Simulation summary

GGA-PBEsol run on (11-20)-oriented MgGeN2 surface (space group #156), 9.6 Å film finished: CBM depth below vacuum = 4.08 eV
MACE-MPA-0 (machine-learned potential) run on Li8SnWO8 (space group P-1) finished: Hill shear modulus = 36.46 GPa, polycrystalline Young's modulus (Hill) = 92.32 GPa, maximum zone-centre phonon frequency ω_max of the modelled cell = 667.8 cm-1
r²SCAN run on (010)-oriented YScO3 surface (space group #11), 3.7 Å film finished: avg. NN distance rNN = 2.054 Å, distance between the top and bottom atomic planes of the slab = 2.254 Å, smallest interatomic separation = 1.961 Å
GGA-PBE run on TiH2, (111) slab, about 10 Å thick, with Br for the outermost H finished: density of states N(E) averaged over approximately EF ± 0.2 eV = 0.480 states/eV per atom
r²SCAN run on bcc Sr finished: density of states N(E) averaged over approximately EF ± 0.4 eV = 1.362 states/eV per atom, elastic constant C11 = 10.09 GPa, elastic constant C12 = 10.46 GPa, elastic constant C44 = 9.94 GPa
GGA-PBEsol run on (100)-oriented Au3Bi surface (space group #59), 9.1 Å film finished: avg. NN distance rNN = 2.808 Å, distance between the top and bottom atomic planes of the slab = 6.781 Å, smallest interatomic separation = 2.742 Å
GGA-PBEsol run on Mg3Zn2O5 (space group R-3m), neutral Li interstitial, 40-atom cell finished: greatest distance moved by any host atom = 0.328 Å
HSE06@PBE run on ilmenite-type CaSnO3 finished: calculated widest band gap in the vicinity of the Fermi level = 4.741 eV, calculated electronic gap between occupied and empty levels = 4.741 eV; vs expt.: band gap 4.4 eV (powder, optical absorption)